Computed values

* Ba2 Nb1 O6 Sn1 (P4/mmm, no. 123): GGA-PBE (remark: without LO-TO splitting) highest Γ-point phonon frequency 604 cm⁻¹
* 6H-SiC, +1.5% biaxial strain in the (0001) plane, other dimensions held: GGA-PBE (remark: without LO-TO splitting) highest Γ-point phonon frequency 901 cm⁻¹; vs lab value: unstrained SiC (3-layer polytype, F-43m): highest zone-centre phonon = 795 cm⁻¹ (Raman)
* Hg2Zn4Se3Te3 (P3m1): r²SCAN (remark: without LO-TO splitting) highest Γ-point phonon frequency 229 cm⁻¹
* ordered In0.25Al0.75Sb (Pmm2, no. 25), -2.25% biaxial strain in the (100) plane, other dimensions held: GGA-PBE (remark: without LO-TO splitting) highest Γ-point phonon frequency 331 cm⁻¹
* rock-salt SnTe: GGA-PBEsol (remark: without LO-TO splitting) highest Γ-point phonon frequency 32 cm⁻¹; vs lab value: zone-centre TO phonon = 3.2 meV (rock salt, 4 K)
* half-Heusler LiZnAs (F-43m): DFT-LDA (remark: without LO-TO splitting) highest Γ-point phonon frequency 339 cm⁻¹
* ordered Hf0.5Ti0.5NbO4 (C222, no. 21): MACE-MPA-0 (machine-learned potential) (remark: without LO-TO splitting) highest Γ-point phonon frequency 567 cm⁻¹
* Al5 Ni1 Ru1 (R3m, no. 160): PET-OMat-S (machine-learned potential) (remark: without LO-TO splitting) highest Γ-point phonon frequency 358 cm⁻¹
* Hf1 O4 Sn1 (Cmmm, no. 65), -0.5% uniaxial strain along [001]: PET-OMat-S (machine-learned potential) (remark: without LO-TO splitting) highest Γ-point phonon frequency 738 cm⁻¹
* rock-salt ScN, -2.4% uniaxial strain along [110]: GGA-PBEsol (remark: without LO-TO splitting) highest Γ-point phonon frequency 343 cm⁻¹; vs lab value: ScN (Fm-3m): highest zone-centre phonon = 340.7 cm⁻¹ (film, spectroscopic ellipsometry)
* CoAl3 (P4/mmm): MEAM (force field) (remark: without LO-TO splitting) highest Γ-point phonon frequency 337 cm⁻¹
* wurtzite AlSb (P63mc): r²SCAN (remark: without LO-TO splitting) highest Γ-point phonon frequency 326 cm⁻¹; vs lab value: AlSb (F-43m): highest zone-centre phonon = 319 cm⁻¹ (infrared reststrahlen reflectivity)
* C1 O2 Sn2, 2D sheet, +6% biaxial strain in its plane: MACE-MPA-0+D3(BJ) (machine-learned potential) (remark: without LO-TO splitting) highest Γ-point phonon frequency 503 cm⁻¹
* ordered Ga0.5Al0.5P0.75Sb0.25 (Pm, no. 6): DFT-LDA (remark: without LO-TO splitting) highest Γ-point phonon frequency 441 cm⁻¹
* Cu1 Nb1 O6 W1 (R3, no. 146): SevenNet-0 (machine-learned potential) (remark: without LO-TO splitting) highest Γ-point phonon frequency 885 cm⁻¹
* ordered NaMg0.5Zn0.5As (P-4m2, no. 115), +2% biaxial strain in the (001) plane, other dimensions held: DFT-LDA (remark: without LO-TO splitting) highest Γ-point phonon frequency 311 cm⁻¹
* Al4P2AsSb (Pmm2): SevenNet-0 (machine-learned potential) (remark: without LO-TO splitting) highest Γ-point phonon frequency 383 cm⁻¹
* Al1 As1, +4.5% uniaxial strain along [001], other dimensions held: PBE+D3(BJ) (remark: without LO-TO splitting) highest Γ-point phonon frequency 343 cm⁻¹; vs lab value: unstrained Al1 As1 (zinc blende, F-43m): highest zone-centre phonon = 363 cm⁻¹ (Raman)
* O6 Sn1 Sr1 Ti2 (Fm-3m, no. 225): MACE-MPA-0 (machine-learned potential) (remark: without LO-TO splitting) highest Γ-point phonon frequency 797 cm⁻¹
* Ag1 Cu1 O1 (Cmme, no. 67): DFT-LDA (remark: doubtful: it relaxed to a cell whose proportions differ from the given one's by over 8%; without LO-TO splitting) highest Γ-point phonon frequency 694 cm⁻¹
* B2 RhAl (Pm-3m, no. 221): r²SCAN+rVV10 (remark: without LO-TO splitting) highest Γ-point phonon frequency 295 cm⁻¹
* I1 Li3 S1 (R3, no. 146): PBE+D3(BJ) (remark: without LO-TO splitting) highest Γ-point phonon frequency 530 cm⁻¹
* N4 Si1 Ti2 (I-42d, no. 122): PET-OMAD-S+D3(BJ) (machine-learned potential) (remark: without LO-TO splitting) highest Γ-point phonon frequency 894 cm⁻¹
* B1 In1 N1 P1 (P3m1, no. 156): PET-MAD-S 1.6+D3(BJ) (machine-learned potential) (remark: without LO-TO splitting) highest Γ-point phonon frequency 898 cm⁻¹